First-principles data

Task: estimate the RPBE+D3 result for cesium auride (CsAu) in Pm-3m.
Answer: hole mass (harmonic mean over directions) 0.314 m_e

In the lab, CaO (Fm-3m) shows a volume of 13.95 Å³/atom (298 K, diffraction).
Q: What does DFT (PBEsol) give for rock-salt calcia?
A: The volume is 13.6 Å³/atom.

As measured, CdGeO3 (C2/c) has a volume of 12.98 Å³/atom (diffraction).
Task: estimate the DFT (PBEsol) result for cadmium metagermanate ilmenite in R-3.
Answer: volume 11.4 Å³/atom

Task: estimate the PET-MAD-S 1.6 (machine-learned potential) result for ordered Nb0.25Ta0.75 in P4/mmm.
Answer: shear modulus (Hill average) 29.40 GPa, Young's modulus (Hill average) 81.90 GPa, elastic constant C11 171.9 GPa, elastic constant C12 94.20 GPa, elastic constant C13 114.8 GPa and elastic constant C33 154.9 GPa

Q: What does PBEsol+D3 give for B3 beryllium telluride (+0.8% biaxial strain parallel to (001))?
A: The volume is 21.9 Å³/atom.

Task: estimate the HSE06@PBE result for Ba2ZnN2 in I4/mmm.
Answer: calculated smallest direct gap 1.401 eV

Q: What does DFT (PBEsol) give for ordered Mg0.5Zn0.5S0.5Se0.5 in Pmm2 (+2.4% biaxial strain parallel to (010))?
A: The longest distance from Se to its first shell of neighbours is 2.572 Å and the strain normal to the (010) plane is -1.884 %.

In the lab, unstrained LaAlO3 (R-3c) shows a band gap of 5.6 eV (single crystal, optical measurement).
Task: estimate the PBE0@PBE result for rhombohedral LaAlO3 in R-3c (+0.5% biaxial strain in the (0001) plane).
Answer: calculated band gap 6.70 eV

In experiments on unstrained GaSb (zincblende, F-43m), the bulk modulus is 56 GPa.
Q: What does DFT (PBEsol) give for zinc-blende gallium antimonide (-2% [001] uniaxial strain)?
A: The bulk modulus is 54 GPa.

Experimentally, Ir (Fm-3m) has a C44 of 256 GPa (single crystal, 300 K), a Poisson's ratio of 0.26, a longitudinal speed of sound of 5380 m/s (fcc, 293 K) and a transverse speed of sound of 3050 m/s (fcc). Experimentally, Ir (Fm-3m) has a product of resistivity and mean free path of 3.8 10⁻¹⁶ Ω m² (film, 295 K, by Fuchs' model, Fuchs-Sondheimer fit of resistivity against thickness).
Q: What does DFT (PBEsol) give for fcc Ir in Fm-3m?
A: The elastic constant C44 is 285.8 GPa, the Drude plasma energy (mean over directions) is 10.75 eV, the resistivity times mean free path, ρλ (mean over directions) is 3.671 10⁻¹⁶ Ω m², the Poisson's ratio (Hill average) is 0.238, the longitudinal speed of sound in a polycrystal is 5.609 km/s and the transverse speed of sound in a polycrystal is 3.290 km/s.

Q: What does PET-OMAD-S (machine-learned potential) give for half-Heusler SnAuMg?
A: The bulk modulus is 72 GPa.

Q: What does DFT (r2SCAN) give for rock-salt silver(I) chloride in Fm-3m?
A: The hole mass (harmonic mean over directions) is 0.713 m_e.

When GeTe (R3m) at ambient pressure is measured, the shear modulus is 20 GPa (resonant ultrasound spectroscopy at room temperature) and the Young's modulus is 50.9 GPa (resonant ultrasound spectroscopy at room temperature).
Q: What does PET-OMAD-S (machine-learned potential) give for α-germanium monotelluride (at 3 GPa)?
A: The shear modulus (Hill average) is 29.50 GPa, the Young's modulus (Hill average) is 74.78 GPa, the elastic constant C11 is 104.7 GPa, the elastic constant C12 is 27.38 GPa, the elastic constant C13 is 42.54 GPa and the elastic constant C33 is 59.25 GPa.

Q: What does DFT (PBEsol) give for TiCuCoAl in P4mm (remark: without LO-TO splitting)?
A: The highest zone-center phonon frequency is 324 cm-1.

Task: estimate the DFT (PBE) result for Al4CuIr in I422.
Answer: density of states within about 0.2 eV of the Fermi level 0.361 states/eV per atom

Q: What does GLLB-SC give for AgScSe2 in P-3m1 (-0.75% biaxial strain parallel to (0001))?
A: The calculated smallest direct gap is 2.038 eV.

When unstrained Mg3NF3 (cubic, Pm-3m) is measured, a = 4.216 Å (powder X-ray diffraction) and the density is 3.18 g/cm³ (X-ray density, powder X-ray diffraction).
Q: What does DFT (PBEsol) give for Mg3NF3 in Pm-3m (+2.4% biaxial strain parallel to (111))?
A: The lattice constant a is 4.262 Å, the density is 3.089 g/cm³, the mean distance to the nearest neighbour is 2.131 Å, the shortest distance from Mg to its first shell of neighbours is 2.131 Å, the longest distance from Mg to its first shell of neighbours is 2.131 Å and the strain normal to the (111) plane is -1.135 %.

Task: estimate the DFT (r2SCAN) result for CaSi2 in I4/mmm.
Answer: density of states within about 0.2 eV of the Fermi level 0.359 states/eV per atom and mean Fermi velocity 6.907 10⁵ m/s

Experiment gives K2Se (Fm-3m) a volume of 37.69 Å³/atom (diffraction).
Task: estimate the DFT (PBEsol) result for antifluorite K2Se in Fm-3m.
Answer: volume 36.8 Å³/atom

Task: estimate the DFT (PBEsol) result for Ca2PI in R-3m (remark: doubtful).
Answer: mean electron effective mass 0.43 m_e

In the lab, LaH2 (Fm-3m) shows a plasma energy of 3.88 eV (film, ellipsometry).
Task: estimate the DFT (PBEsol) result for fluorite-type LaH2 in Fm-3m (-1% biaxial strain in the (001) plane).
Answer: density of states within about 0.2 eV of the Fermi level 0.316 states/eV per atom, mean Fermi velocity 5.094 10⁵ m/s, Drude plasma energy (mean over directions) 3.962 eV, Drude plasma energy (in the basal plane) 4.003 eV, Drude plasma energy (along c) 3.879 eV and resistivity times mean free path, ρλ (mean over directions) 16.64 10⁻¹⁶ Ω m²

Measurements on AlAs (F-43m) find a volume of 22.67 Å³/atom (diffraction).
Task: estimate the DFT-LDA result for zinc-blende AlAs in F-43m.
Answer: volume 22.3 Å³/atom

Q: What does PET-OMAD-S (machine-learned potential) give for D022 VAl3 in I4/mmm?
A: The volume is 14.4 Å³/atom.

Experimentally, SiC (F-43m) has a band gap of 2.3 eV (β, sphalerite, 298 K).
Q: What does HSE06@PBE give for 3C-SiC in F-43m?
A: The calculated band gap is 2.27 eV.